First-principles data

- Li3Al2GaS6 (C2, no. 5): DFT (LDA) harmonic mean of the directional hole effective masses 0.516 m_e
- Bi3Te2Se (P3m1, no. 156): PBE+D3(BJ) a 4.351 Å, unit cell dimension c 23.33 Å
- Hf3ZrN4 (P4/mmm, no. 123), boron at the nitrogen position (B_N) (next to 2 Hf and 4 Zr), 1 of 16 replaced: DFT (r2SCAN) (remark: doubtful) substitution energy E_sub 2.19 eV
- ZnSiAsSb (R3m), (11-20) surface, 4.1 Å film: DFT (PBEsol) valence band maximum below the vacuum level 5.22 eV
- ZnCdGeSiO6 (R3, no. 146): rSCAN (remark: doubtful: it includes the strain energy of another functional's geometry) formation energy per atom -2.01 eV per atom
- lithium thiogallate (P3m1, no. 156): DFT (PBEsol) theoretical width of the largest electronic gap close to E_F 0.542 eV, theoretical energy gap between occupied and unoccupied states 0.542 eV [experimental value: LiGaS2 (orthorhombic Pna21): band gap = 4.15 eV (single crystal, optical absorption)]
- B2 TiFe: WC (remark: doubtful: it includes the strain energy of another functional's geometry) formation energy per atom -0.48 eV per atom [experimental value: formation enthalpy = -45 kJ/mol, or -0.2332 eV/atom (298 K, solution calorimetry in liquid Al)]
- rubidium hexafluorostannate (P-3m1, no. 164), (10-10) facet, 21.4 Å thick film: HSE06@PBE theoretical electronic band gap 7.54 eV
- IrPdSi2 (Pmn21, no. 31): DFT (PBE) density of states within about 0.4 eV of the Fermi energy 0.188 states/eV per atom
- beta-zirconium monosilicide: DFT (PBE) formation energy per atom -0.94 eV per atom [experimental value: ZrSi (phase not stated): formation enthalpy = -35.4 kcal/mol (298 K)]
- AuCuSnBi (P3m1, no. 156): DFT (PBE) a 4.449 Å, unit cell dimension c 5.353 Å
- Ga3AlAs4 (Cm, no. 8), (010) facet, 10.2 Å thick film: PBE+D3(BJ) EA 4.03 eV
- RbYS2 (R-3m, no. 166), (11-20) facet, 4.1 Å thick film: DFT (PBEsol) surface energy per unit area 0.54 J m-2
- VNbC2 (P-6m2, no. 187), sulfur at the carbon position (S_C), 1 of 18 replaced: DFT (r2SCAN) (remark: doubtful: it includes the strain energy of another functional's geometry) substitution energy E_sub -1.26 eV
- hafnia, (001)-oriented slab, approximately 10 Å thick: HSE06@PBE valence band maximum below the vacuum level 8.46 eV
- SnPb2CGe2 (I-4m2, no. 119), (100) facet, 6.2 Å thick film: DFT (PBE) (remark: doubtful: it includes the strain energy of another functional's geometry) surface energy per unit area 0.18 J m-2